Calculated properties

We ran PBEsol on orthorhombic Ta2Nb2Ru5 [No. 71] and found that its cell volume per atom is 15 Å3/atom.

When tetragonal Cd4S2SeTe [No. 115] is calculated with revTPSS, the cell volume per atom is 29 Å3/atom.

We ran HSE06 on monoclinic KLiCdO2 [No. 12] and found that its cell volume per atom is 15 Å3/atom.

When Zr2Nb2B3 [C2/m] is calculated with HSE06, the cell volume per atom is 15 Å3/atom.

When monoclinic Pt3ZnPbSb [No. 8] is calculated with r2SCAN, the cell volume per atom is 20 Å3/atom.

When Ni3PdPt4Pb4 [I4mm] is calculated with PET-OMat-S (machine-learned potential), the cell volume per atom is 18 Å3/atom.

We ran PBEsol on WNb [Cmm2] and found that its cell volume per atom is 16 Å3/atom.

When In4PbGe3Te4 [Pm] is calculated with BEEF-vdW, the cell volume per atom is 36 Å3/atom.

When monoclinic Mg2InAl2 [No. 10] is calculated with LDA, the cell volume per atom is 19 Å3/atom.

When tetragonal B4NPAs2 [No. 115] is calculated with PBEsol, the cell volume per atom is 11 Å3/atom.

We ran BEEF-vdW on Sn4Ta4TeSe3 [I4mm] and found that its cell volume per atom is 25 Å3/atom.

When Hf2SnO [Fdd2] (at 8 GPa) is calculated with MS-PBEl, the cell volume per atom is 17 Å3/atom.

We ran PBEsol on Nb8Rh [Fmmm] and found that its cell volume per atom is 17 Å3/atom.

We ran r2SCAN on orthorhombic Y4CSeS [No. 74] and found that its cell volume per atom is 24 Å3/atom.

We ran EAM (force field) on D0a MoNi3 (remark: doubtful: it relaxed to a cell whose proportions differ from the given one's by over 8%) and found that its cell volume per atom is 12 Å3/atom. In the lab, it shows a volume of 11.90 Å³/atom (diffraction).

When rhombohedral HgZnSeTe [No. 160] is calculated with Stillinger-Weber (force field), the cell volume per atom is 28 Å3/atom.

When cubic SrIn [No. 221] is calculated with PBEsol, the cell volume per atom is 32 Å3/atom.

When orthorhombic W2Pd2AgAu [No. 74] (at 8 GPa) is calculated with r2SCAN, the cell volume per atom is 15 Å3/atom.

When monoclinic Ca2Ti2SnO8 [No. 12] (-3% uniaxial strain along [001]) is calculated with PBEsol, the cell volume per atom is 13 Å3/atom.

When monoclinic KP3O8 [No. 12] is calculated with TPSS, the cell volume per atom is 13 Å3/atom.

We ran r2SCAN on cubic BaPtGe [No. 198] (-3% biaxial strain in the (001) plane) and found that its cell volume per atom is 26 Å3/atom. When unstrained BaPtGe (P213) is measured, the volume is 25.59 Å³/atom (diffraction).

We ran HSE06+D3 on CSe2 [Pa-3] (at 2 GPa) and found that its cell volume per atom is 27 Å3/atom.

We ran PBEsol on monoclinic K2Au2SeS5 [No. 5] and found that its cell volume per atom is 25 Å3/atom.

When monoclinic MnPt2Ni8 [No. 12] is calculated with SevenNet-0 (machine-learned potential), the cell volume per atom is 12 Å3/atom.

We ran r2SCAN+D3(BJ) on triclinic diniobium pentoxide [No. 2] (at 8 GPa) and found that its cell volume per atom is 11 Å3/atom. Experiment gives Nb2O5 (C2/c) at ambient pressure a volume of 11.91 Å³/atom (diffraction).

We ran r2SCAN on orthorhombic YCu2BiO2Se2 [No. 35] (at 10 GPa) and found that its cell volume per atom is 15 Å3/atom.

We ran LDA on C34H42N6NiS4 [P-1] (at 1 GPa) (remark: doubtful: the cell isn't fully relaxed) and found that its cell volume per atom is 9 Å3/atom. Experiment gives C34H42N6NiS4 (P-1) at ambient pressure a volume of 10.96 Å³/atom (296 K, diffraction).

When monoclinic ordered Ba0.5Sr0.5Ga2 [No. 10] is calculated with PBEsol (remark: doubtful: it relaxed to a cell whose proportions differ from the given one's by over 8%), the cell volume per atom is 27 Å3/atom.

We ran CHGNet 0.3.0 (machine-learned potential) on monoclinic ordered Sn2.5Si0.5C2 [No. 8] and found that its cell volume per atom is 19 Å3/atom.

We ran WC on cubic MoMnFeAl [No. 216] and found that its cell volume per atom is 12 Å3/atom.

When cubic BAs [F-43m] is calculated with GFN1-xTB (tight binding), the cell volume per atom is 13 Å3/atom. As measured, it has a volume of 13.63 Å³/atom (diffraction).

We ran revTPSS on orthorhombic YAl2GaN4 [No. 65] and found that its cell volume per atom is 10 Å3/atom.